DFT results

- Sc2InN3 in #59: DFT (LDA) (remark: doubtful: it includes the strain energy of another functional's geometry) energy of formation -1.57 eV/atom
- Pd5Ni(10-10) slab in #155, 4.0 Å film: DFT-HSE06 theoretical band gap 0.00 eV
- NbAu2 in #63: PET-MAD-S 1.6 (machine-learned potential) bulk modulus 161 GPa
- Ti3CrPt12 in #123, neutral vacancy on the titanium sublattice (site 1 of 2), 32-atom cell: r2SCAN+rVV10 density of states within about 0.4 eV of the Fermi level 0.692 states/eV per atom, spin polarisation near the Fermi level 23.40 %, net spin moment of the cell 6.607 μB, largest spin moment on one atom 3.451 μB
- RbAlC2O6 in #148, cobalt replacing aluminum, 1 in 4: DD-RSH-CAM theoretical gap between filled and empty levels 7.671 eV, net spin moment of the cell 4 μB, largest spin moment on one atom 3.557 μB
- rhombohedral Al4C3 in #166, rhodium replacing aluminum (4-fold site), 1 in 28: HSE03 theoretical widest gap near the Fermi level 1.283 eV, theoretical gap between filled and empty levels 1.283 eV; vs experiment: undoped Al4C3 (R-3m): band gap = 3.0 eV (approximate value)
- InGa5N5As in #8, tin replacing gallium (site 2 of 5), 1 in 15: DFT-PBEsol density of states within about 0.4 eV of the Fermi level 0.085 states/eV per atom
- TaNi3, thin film exposing the (0001) face, about 13 Å thick, with Fe for the outermost Ni: BEEF-vdW net moment 0.38 μB/atom
- CsCoC4O4 in #82, chlorine replacing oxygen, 1 in 16: r2SCAN+rVV10 net spin moment of the cell 1 μB, largest spin moment on one atom 0.392 μB
- FePt3Ga(010) slab in #15, 21.7 Å film: DFT-PBEsol surface energy 2.18 J/m2
- K2UO4 in I4/mmm: HSEsol theoretical band gap 3.97 eV
- Mg2Au2Ag in P4/mbm, neutral Au vacancy, 30-atom cell: DFT-PBEsol density of states within about 0.4 eV of the Fermi level 0.311 states/eV per atom
- K2BaMo2O8 in R-3m: DFT-r2SCAN lattice constant a 6.002 Å, lattice constant c 21.40 Å
- Pd3AuBi2Sb6 in #148, tin replacing bismuth, 1 in 8: r2SCAN+SOC density of states within about 0.4 eV of the Fermi level 0.382 states/eV per atom
- LaAlSi2 in #164: DFT-PBEsol volume 21.1 Å³/atom; vs experiment: volume = 21.80 Å³/atom (diffraction)
- Zr8C5N3 in #166, boron replacing carbon (site 2 of 3), 1 in 10: DFT-HSE06 density of states within about 0.4 eV of the Fermi level 0.188 states/eV per atom
- TiNi2Cu in #59: optPBE-vdW theoretical band gap 0.00 eV
- In7P6As in #1: DFT-r2SCAN lattice constant a 5.936 Å, lattice constant b 7.268 Å, lattice constant c 9.382 Å
- HfCrP(10-10) slab in #189, 17.0 Å film: DFT-PBEsol work function 4.02 eV
- CsTlTe in P3m1, (11-20) surface, 14.9 Å film: TASK ionization energy 2.84 eV
- InAl2PSb2(11-20) slab in #156, 6.4 Å film: DFT-PBEsol ionization energy 5.03 eV
- CaCo4In6 in #121: DFT-PBEsol (remark: without LO-TO splitting) top optical phonon 294 cm-1
- Ba2HgO2Br2 in C2/m, (010) surface, 4.2 Å film: DFT-r2SCAN theoretical smallest direct gap 4.001 eV
- IrPdCuGa(110) slab in #216, 6.3 Å film: DFT-PBEsol surface energy 1.89 J/m2
- LaY2In6(10-10) slab in #191, 22.1 Å film: DFT-HSE06 (remark: doubtful: it includes the strain energy of another functional's geometry) surface energy 0.70 J/m2
- Fe7Co(100) slab in #139, 4.0 Å film: DFT-PBEsol net moment 2.53 μB/atom
- Ir3PtGa4 in #123, mercury replacing gallium (14-fold site), 1 in 16: SevenNet-l3i5 (machine-learned potential) substitution energy 1.95 eV
- NiAs-type SnCu: HISS density of states within about 0.4 eV of the Fermi level 0.255 states/eV per atom
- Ti3Cu in #123: DFT-r2SCAN volume 15.7 Å³/atom; vs experiment: volume = 15.53 Å³/atom (diffraction)
- LaBi2Sc3O9 in #8: DFT-r2SCAN density 6.724 g/cm³, mean distance to the nearest neighbour 2.157 Å, lattice constant a 14.02 Å, lattice constant b 3.413 Å, lattice constant c 8.748 Å, β of the conventional cell 99.66 °
- hexagonal GeSb4Te7, tungsten replacing antimony (site 2 of 2), 1 in 16: r2SCAN+rVV10 net spin moment of the cell 3 μB, largest spin moment on one atom 1.988 μB
- Ga2Te5 in #87, nickel replacing tellurium (4-fold site), 1 in 20: DFT-r2SCAN lattice constant a 8.046 Å, lattice constant c 6.922 Å, mean distance from the doped site to its 4 nearest neighbours 2.579 Å, change in volume per atom -2.527 %